Computed values

When CdP2 (cadmium diphosphide) (P6_3/mmc) is calculated with HSE06, the computed VBM–CBM gap is 0.00 eV. In experiments on CdP2 (P43212), the band gap is 2.02 eV (single crystal, 293 K).
When GeRhV (F-43m) is calculated with HSE06, the computed VBM–CBM gap is 1.34 eV.
We ran DD-r2SCANH on PbZn3S2Se2 (Cmm2) and found that its computed VBM–CBM gap is 1.86 eV.
We ran TASK on ordered BaI0.5Br1.5 (P-4m2) and found that its computed VBM–CBM gap is 6.23 eV.
When CdMgS3Zn (P3m1) (biaxially strained by -1.2% in the (0001) plane) is calculated with HSE06, the computed VBM–CBM gap is 2.70 eV.
We ran PBE0@PBE on Ba2AsCl (R-3m) (on the lattice of Ba2PCl) and found that its computed VBM–CBM gap is 2.27 eV.
We ran HSE06 on Sr2CuZn (R3m) (on the lattice of Sr2PtZn) and found that its computed VBM–CBM gap is 0.00 eV.
When BaCaSbBr (R-3m) is calculated with TPSS, the computed VBM–CBM gap is 2.00 eV.
We ran MGGAC on ILaLiN (R3m) and found that its computed VBM–CBM gap is 2.69 eV.
We ran r2SCAN+rVV10 on B2BaO3S3Zr (P1) and found that its computed VBM–CBM gap is 2.68 eV.
We ran CAM-B3LYP on ScHfTaO6 (P42nm) and found that its computed VBM–CBM gap is 8.30 eV.
When Al2GaN3 (Imm2) is calculated with DD-PBE0, the computed VBM–CBM gap is 5.01 eV. Measurements on Al2GaN3 (alloy, P63mc) find a band gap of 4.87 eV (film, optical transmittance and reflectance).
We ran rev-vdW-DF2 on In4SSb4Zn (R3m) and found that its computed VBM–CBM gap is 0.00 eV.
We ran RS-DDH on MgCdS2 (R-3m) and found that its computed VBM–CBM gap is 2.56 eV.
When ZrTe2 (zirconium(IV) telluride) (R-3m) (uniaxial [11-20] strain of +2.4%) is calculated with HSE06+D3(BJ), the computed VBM–CBM gap is 0.00 eV.
We ran HSE06 on Nb2C (P-3m1) (+1.6% biaxial strain in the (10-10) plane) and found that its computed VBM–CBM gap is 0.00 eV. In experiments on unstrained NbC0.5 (alloy, orthorhombic), the band gap is 0 eV (a metal, no gap).
We ran HSE06 on VSe (vanadium(II) selenide) (P-6m2) (fixed TiSe cell) and found that its computed VBM–CBM gap is 0.00 eV.
When Hf2ZrTiO8 (Cmm2) (+1.2% biaxial strain in the (001) plane) is calculated with HSEsol, the computed VBM–CBM gap is 4.31 eV.
When ZrNb3C4 (Pm-3m) is calculated with PBEsol, the computed VBM–CBM gap is 0.00 eV.
We ran DD-r2SCANH on ordered Ga0.75Al0.25N (P-43m) and found that its computed VBM–CBM gap is 4.10 eV. Measurements on Ga0.75Al0.25N (alloy, amorphous) find an optical gap of 4.1 eV (film, from transmission cutoff near 300 nm, UV-visible transmission).
When MgCdSi2S6 (R3) is calculated with HSE06, the computed VBM–CBM gap is 2.35 eV.
When MgP4 (P21/c) (at 5 GPa) is calculated with HSE06, the computed VBM–CBM gap is 1.00 eV.
When ordered Hf0.5Ti0.5Sn (P4/mmm) (fixed HfTiAl2 cell) is calculated with r2SCAN+rVV10, the computed VBM–CBM gap is 0.00 eV.
When CrW2 (C2/m) (fixed VW2 cell) is calculated with PBEsol, the computed VBM–CBM gap is 0.00 eV.
When SrCaNCl (R3m) is calculated with HISS, the computed VBM–CBM gap is 3.60 eV.
We ran HSE06 on LaAlO3 (lanthanum aluminum oxide) (R-3) and found that its computed VBM–CBM gap is 5.74 eV. Experimentally, LaAlO3 (R-3c) has a band gap of 5.6 eV (single crystal, optical measurement).
When CdCl6KSb (P312) (biaxially strained by -3% in the (0001) plane) is calculated with HISS+SOC, the computed VBM–CBM gap is 4.38 eV.
We ran WC on Si4TaTi2Zr (Pm) and found that its computed VBM–CBM gap is 0.00 eV.
When InPtSc (P-62m) is calculated with HISS+SOC, the computed VBM–CBM gap is 0.00 eV.
When ordered LiAlS1.5Se0.5 (C2) is calculated with HSE06, the computed VBM–CBM gap is 4.36 eV.
When 2H-WS2 (P63/mmc) (+3% uniaxial strain along [11-20]) is calculated with LC-ωPBE, the computed VBM–CBM gap is 5.06 eV. Measurements on unstrained WS2 (2H, P63/mmc) find a band gap of 1.35 eV (single crystal, 300 K, indirect, optical absorption).
We ran HSE06 on Ba2PtZn (Amm2) and found that its computed VBM–CBM gap is 0.00 eV.